La2InGaO6 (R-3) by DFT (r2SCAN) => average volume per atom 13 Å3/atom
Cd2PbO4 (C2/m) by hybrid DFT (HSE06) => theoretical min. direct gap 1.318 eV
ordered MgS0.8Te0.2 (I-4m2), +2% biaxial strain in the (001) plane by HISS => theoretical min. direct gap 3.357 eV
AlSiP (P3m1) by PBEsol on HSE06 bands + spin-orbit coupling => direction-averaged μe at 300 K 527.3 cm² V⁻¹ s⁻¹, electron mobility in the ab plane at 300 K 506.1 cm² V⁻¹ s⁻¹, μe along c at 300 K 569.6 cm² V⁻¹ s⁻¹, μp at 300 K (isotropic average) 137.7 cm² V⁻¹ s⁻¹, in-plane (ab) hole mobility at 300 K 195.1 cm² V⁻¹ s⁻¹, μh along c at 300 K 22.95 cm² V⁻¹ s⁻¹
PdMg (R-3m) by OFR2 => average volume per atom 15 Å3/atom [measured: PdMg (Pm-3m): volume = 15.78 Å³/atom (diffraction)]
Ag3Zn5 (Cmmm) by MACE-MPA-0 (machine-learned potential) (remark: doubtful: it relaxed to a cell whose proportions differ from the given one's by over 8%; without LO-TO splitting) => highest Γ-point phonon frequency 151 1/cm
YSc3O8 (Cm), -1.6% biaxial strain in the (010) plane by hybrid DFT (HSE06) => theoretical min. direct gap 5.659 eV
TaPd (P4/nmm), +3% biaxial strain in the (001) plane by HISS => average volume per atom 17 Å3/atom
CsKO (R3m) by HSEsol => theoretical min. direct gap 2.289 eV
MoIr2 (Cmcm) by r2SCAN+rVV10 => enthalpy of formation -0.3 eV/atom
Mg3Ca (Pm-3m), on the lattice of Mg3Y by DFT (r2SCAN) => theoretical bandgap energy 0.0 eV
HfV2MoO6 (R3) by r2SCAN+D3(BJ) (remark: doubtful: the gap is so narrow that the bands may be inverted) => reciprocal of the direction-averaged inverse hole effective mass 4.465 m0
ScIrGa2 (Cmcm) by hybrid DFT (HSE06) => theoretical bandgap energy 0.0 eV
ZnIn2Se4 (R3m) by r2SCAN+D3(BJ) => lowest ω_opt(Γ) (< 0 if imaginary) 25.99 1/cm
Al2NP (Pmn21), -2% biaxial strain in the (001) plane by DFT (r2SCAN) => lattice parameter a 3.356 Å, b 6.047 Å, unit-cell edge length c 5.593 Å, crystal density 2.895 g/cm3, average nearest-neighbor distance 1.997 Å, shortest center-to-vertex distance in the N coordination polyhedron 1.885 Å
α-gallium oxide (R-3c), +3% biaxial strain in the (10-10) plane, other dimensions held by hybrid DFT (HSE06) => theoretical min. direct gap 4.025 eV [measured: unstrained Ga2O3 (corundum, R-3c): smallest direct gap = 5.32 eV]
Rb2Mg2AsSb (P4mm) by N12 (remark: doubtful) => direction-averaged optical dielectric constant 8.272, mean long-wavelength refractive index 2.876
Ag2GeS3 (Cc), +1% biaxial strain in the (010) plane by hybrid DFT (HSE06) => lattice parameter a 6.874 Å, b 12.31 Å, unit-cell edge length c 6.719 Å, crystal density 4.658 g/cm3, average nearest-neighbor distance 2.315 Å, shortest center-to-vertex distance in the Ge coordination polyhedron 2.175 Å [measured: unstrained Ag2GeS3 (orthorhombic, Cmc21): density = 4.828 g/cm³ (calculated from lattice parameters, X-ray)]
MgAl2GeN4 (I-42m), +1.5% biaxial strain in the (100) plane by HSE06+BSE => BSE refractive index at 589 nm 2.298
Li2PbGeS4 (I-42m) by PET-OMat-S (machine-learned potential) => average volume per atom 21 Å3/atom
TaV2C2 (R-3m) by hybrid DFT (HSE06) => DOS near EF (about ±0.2 eV) 0.366 states/eV per atom, G_VRH 147.7 GPa, Hill-averaged Young's modulus 375.6 GPa, elastic stiffness c11 533.6 GPa, elastic stiffness c12 130.2 GPa, elastic stiffness c13 163.4 GPa
As2CuO4 (P4/ncc) by PBEsol+DMFT (remark: not the ground state) => largest persistent d-electron local moment in the paramagnet 0.823 μ_B, max. d-shell μ_inst 0.934 μ_B
Ga3PAs2 (I-4m2), +2.4% biaxial strain in the (001) plane by DFT-PBEsol => average volume per atom 22 Å3/atom
CsSrH2F (P4/mmm) by AFQMC => crystal binding energy relative to isolated atoms 3.150 eV/atom
RuPt (P4/nmm) by HSE12 => theoretical bandgap energy 0.0 eV
silicon phosphide (SiP) (R-3m) by HSE12s => theoretical bandgap energy 1.0 eV [measured: SiP (Cmc21): band gap = 1.71 eV]
RbAg2RhF6 (R-3), -0.8% biaxial strain in the (11-20) plane by r2SCAN+D3(BJ)-ATM+SOC => E(ε) − E(0) 0.263 meV per atom, half-trace of the in-plane stress tensor (compression negative) -0.313 GPa
Co4Ni4AsP3 (I4mm) by vdW-DF2 (remark: doubtful: the average over energy may be far from the value at the Fermi level itself, and can even change the other way) => DOS near EF (about ±0.4 eV) 0.530 states/eV per atom
Mo2Ru3Al2Rh (Amm2) by hybrid DFT (HSE06) => enthalpy of formation -0.3 eV/atom
NdFeSi3 (I4mm) by SevenNet-0 (machine-learned potential) => average volume per atom 17 Å3/atom
trigonal Se (P3121), +2% uniaxial strain along [0001] by r2SCAN+D3(BJ) => lowest ω_opt(Γ) (< 0 if imaginary) 107.2 1/cm, κl,avg (300 K) 2.500 W/m-K, κph(300 K) perpendicular to the c axis 1.009 W/m-K, lattice thermal conductivity in the c direction at 300 K 5.482 W/m-K, orientation-averaged phonon thermal conductivity at 300 K for isotopically pure material 2.551 W/m-K [measured: unstrained Se (gray, P3121): thermal conductivity = 1.31 W/(m K) (in the basal plane, 300 K), thermal conductivity = 4.52 W/(m K) (along c, 300 K); unstrained Se (hexagonal, P3121): thermal conductivity = 0.02 W/(cm K) (300 K)]
Sr2CaO3 (P-3m1) by DFT (r2SCAN) => lattice parameter a 3.569 Å, unit-cell edge length c 8.763 Å, crystal density 4.523 g/cm3, average nearest-neighbor distance 2.511 Å, shortest center-to-vertex distance in the Ca coordination polyhedron 2.465 Å, distance from Ca to its farthest first-shell neighbor 2.465 Å